Calculations on orthorhombic B4Fe7V (Cmm2, no. 35) with vdW-DF-cx yield a density of states within about 0.4 eV of the Fermi level of 0.952 states/eV per atom, a spin polarisation near the Fermi level of 1.95 % and a largest spin moment on one atom of 1.650 μB.

Calculations on rhombohedral CaCrLu2O6 (R-3, no. 148) with DFT-PBE yield a net magnetic moment of 0.20 μB/atom.

With DFT-PBEsol, we obtain for rhombohedral Cl6Re (R-3, no. 148) a density of states within about 0.2 eV of the Fermi level of 0.588 states/eV per atom, a spin polarisation near the Fermi level of 77.47 % and a largest spin moment on one atom of 0.816 μB.

Experimentally, Lu2Si2O7 (C2/m) has an optical gap of 7.15 eV (10 K, exciton peak in synchrotron VUV luminescence excitation). With DFT-PBEsol, we obtain for Lu2Si2O7 (C2/m) a calculated smallest direct gap of 4.611 eV.